{"compound": "ZrGeSi2O8", "space_group": "#5", "method": "r2SCAN meta-GGA", "conduction-band effective mass [mₑ]": 0.62}
{"compound": "MoWS2Se2", "space_group": "#187", "method": "DFT (PBEsol)", "conduction-band effective mass [mₑ]": 0.59}
{"compound": "O1-NiO2", "space_group": "P-3m1", "system": "-0.75% biaxial strain in the (0001) plane", "method": "r2SCAN+rVV10", "strain energy Es [meV per atom]": 1.627, "average in-plane normal stress (+ tensile, − compressive) [GPa]": -3.635}
{"compound": "ZnO", "space_group": "F-43m", "system": "-3% biaxial strain in the (110) plane", "method": "Tersoff (force field)", "strain energy Es [meV per atom]": 4.939, "average in-plane normal stress (+ tensile, − compressive) [GPa]": -1.698}
{"compound": "SnPdSb2", "space_group": "#160", "method": "DFT (PBEsol)", "volumetric mass density [g/cm³]": 6.496, "average nearest-neighbor distance [angstrom]": 2.648, "a-axis lattice constant [angstrom]": 4.243, "unit-cell edge length c [angstrom]": 23.05, "mean distance d_avg of the 4 nearest atoms from the Pd site [angstrom]": 2.589}
{"compound": "PbCsI3", "space_group": "#221", "system": "on the lattice of CsPbBr3", "method": "GW (G0W0@LDA)", "theoretical band gap Eg [eV]": 1.01}
{"compound": "Co2NI", "space_group": "#156", "method": "DFT (PBEsol)", "a-axis lattice constant [angstrom]": 3.282}
{"compound": "InSc2N3", "space_group": "#12", "system": "+1.5% uniaxial strain along [001]", "method": "PET-OMat-S (machine-learned potential)", "strain energy Es [meV per atom]": 2.375, "uniaxial stress (tension positive) [GPa]": 4.157}
{"compound": "Sc2ZnGeO6", "space_group": "#87", "method": "DFT (PBEsol)", "theoretical band gap Eg [eV]": 1.82}
{"compound": "ZnCdMgSe3", "space_group": "#156", "method": "DFT (PBEsol)", "harmonic average of the effective mass of holes over crystal directions [mₑ]": 0.276, "GH [GPa]": 17.66, "VRH Young's modulus [GPa]": 47.72, "single-crystal elastic constant C11 [GPa]": 80.58, "single-crystal elastic constant C12 [GPa]": 39.59}
{"compound": "Ba2Si", "space_group": "Fm-3m", "method": "CHGNet 0.3.0+D3(BJ) (machine-learned potential)", "volume per atom [Å3/atom]": 40.2}
{"compound": "Bi2Sb2S3Se3", "space_group": "#160", "system": "+1% uniaxial strain along [1-100]", "method": "PBE+D3(BJ)", "harmonic average of the effective mass of holes over crystal directions [mₑ]": 0.373, "strain energy Es [meV per atom]": 0.516, "uniaxial stress (tension positive) [GPa]": 0.655}
{"compound": "BiNaLi2", "space_group": "#225", "method": "DFT (PBEsol)", "theoretical band gap Eg [eV]": 0.38}
{"compound": "Au2Sc", "space_group": "#139", "experiment": "formation enthalpy -250.2 kJ/mol (high-temperature direct synthesis calorimetry)", "method": "DFT (PBE)", "remark": "doubtful: it includes the strain energy of another functional's geometry", "E_f [eV/atom]": -0.81}
{"compound": "RuTiPb2O6", "space_group": "#87", "system": "+1.6% uniaxial strain along [001], other dimensions held", "method": "r2SCAN meta-GGA", "average nearest-neighbor distance [angstrom]": 2.118, "min. O–1NN distance [angstrom]": 1.967, "maximum distance from O to its first-shell neighbors [angstrom]": 2.013}
{"compound": "Ti2MnCdO6", "space_group": "#146", "system": "+2.4% shear strain between [11-20] and [0001]", "method": "DFT (PBE)", "average nearest-neighbor distance [angstrom]": 1.943, "min. Ti–1NN distance [angstrom]": 1.881, "maximum distance from Ti to its first-shell neighbors [angstrom]": 2.135}
{"compound": "CrN", "space_group": "P63/mmc", "experiment": "CrN (fcc, Fm-3m): density 6.12 g/cm³", "method": "DFT (PBEsol)", "volumetric mass density [g/cm³]": 6.985, "average nearest-neighbor distance [angstrom]": 1.998, "a-axis lattice constant [angstrom]": 2.666, "unit-cell edge length c [angstrom]": 5.099, "mean distance d_avg of the 6 nearest atoms from the Cr site [angstrom]": 1.998}
{"compound": "Zn5S2Se2Te", "space_group": "#44", "method": "DFT (PBEsol)", "volumetric mass density [g/cm³]": 5.090, "average nearest-neighbor distance [angstrom]": 2.386, "a-axis lattice constant [angstrom]": 3.972, "lattice constant b [angstrom]": 19.92, "unit-cell edge length c [angstrom]": 5.579, "mean distance d_avg of the 4 nearest atoms from the Zn site [angstrom]": 2.434}
{"compound": "Pd6CoPt", "space_group": "#166", "method": "DFT (PBE)", "net magnetic moment μ [μB/atom]": 0.37}
{"compound": "GeBi3SbTe7", "space_group": "#156", "method": "DFT-LDA", "remark": "doubtful: it includes the strain energy of another functional's geometry", "E_f [eV/atom]": -0.15}
{"compound": "BiSn2Ni3Cu", "space_group": "#8", "system": "-2% uniaxial strain along [001]", "method": "DFT (PBEsol)", "volume per atom [Å3/atom]": 16.7}
{"compound": "VGeSi", "space_group": "#22", "system": "+2.4% biaxial strain in the (010) plane", "method": "DFT (PBE)", "a-axis lattice constant [angstrom]": 4.797, "lattice constant b [angstrom]": 8.160, "unit-cell edge length c [angstrom]": 8.751, "volumetric mass density [g/cm³]": 5.881, "average nearest-neighbor distance [angstrom]": 2.581, "min. Ge–1NN distance [angstrom]": 2.575}
{"compound": "GaSe", "system": "free-standing 2D crystal", "method": "HSE06@PBE", "theoretical lowest direct bandgap [eV]": 2.702}
{"compound": "Ti3NbN4", "space_group": "Pm-3m", "method": "DFT (PBE)", "wavenumber of the lowest-lying optical phonon at the Brillouin zone centre (negative if imaginary) [cm^-1]": 189.4}